First-principles data

Experiment gives PbO2 (P42/mnm) a volume of 13.88 Å³/atom (diffraction). At the PBE level, β-PbO2 (P42/mnm) shows a volume of 14.8 Å3/atom. At the r2SCAN level, ScTlGe (F-43m) shows a volume of 25.3 Å3/atom. At the r2SCAN level, MgNiFe4O8 (No. 160) (remark: not the ground state) shows a volume of 10.7 Å3/atom. According to r2SCAN, ordered Ge$_{0.25}$Si$_{0.75}$ (P3m1) (biaxially strained by +1.5% in the (0001) plane) has a volume of 21.2 Å3/atom. According to SevenNet-0 (machine-learned potential), ReRh$_{3}$ (P6$_{3}$/mmc) has a volume of 14.4 Å3/atom. According to PBEsol, TaHf$_{3}$N$_{4}$ (R$\bar{3}$m) (under an applied pressure of 1.5 GPa) has a volume of 11.1 Å3/atom. At the LDA level, InGa2As3 (Pm) (Pm order with 44% unlike pairs) shows a volume of 24.0 Å3/atom. At the MACE-MPA-0 (machine-learned potential) level, ZnS$_{2}$O$_{5}$ (Pbcn) (remark: doubtful: it relaxed to a cell whose proportions differ from the given one's by over 8%) shows a volume of 13.7 Å3/atom. According to MACE-MPA-0 (machine-learned potential), Pt$_{5}$AgCu$_{3}$Al$_{3}$ (P2/m) (biaxially strained by -2% in the (100) plane) has a volume of 14.0 Å3/atom. At the r2SCAN level, Ru$_{9}$Rh (P$\bar{6}$m2) (biaxially strained by -1% in the (0001) plane) shows a volume of 13.4 Å3/atom. Experimentally, unstrained SiC (6-layer polytype, P63mc) has a volume of 10.36 Å³/atom (diffraction). At the PET-OMAD-S+D3(BJ) (machine-learned potential) level, moissanite-6H (SiC) (biaxially strained by +4.5% in the (0001) plane) shows a volume of 11.0 Å3/atom. At the PBE level, BaCuZrO$_{4}$ (I4mm) shows a volume of 13.8 Å3/atom. At the PET-OMAD-S (machine-learned potential) level, ordered InP$_{0.5}$Sb$_{0.5}$ (P$\bar{4}$m2) shows a volume of 29.7 Å3/atom. At the PET-MAD-S 1.6 (machine-learned potential) level, PdAuAgBi (R-3m) shows a volume of 19.3 Å3/atom. At the PBE+U level, K$_{3}$NiV$_{2}$O$_{8}$ (P$\bar{3}$m1) shows a volume of 15.6 Å3/atom. At the MACE-MPA-0+D3(BJ) (machine-learned potential) level, RbNaSeO$_{4}$ (P$\bar{3}$m1) shows a volume of 16.3 Å3/atom.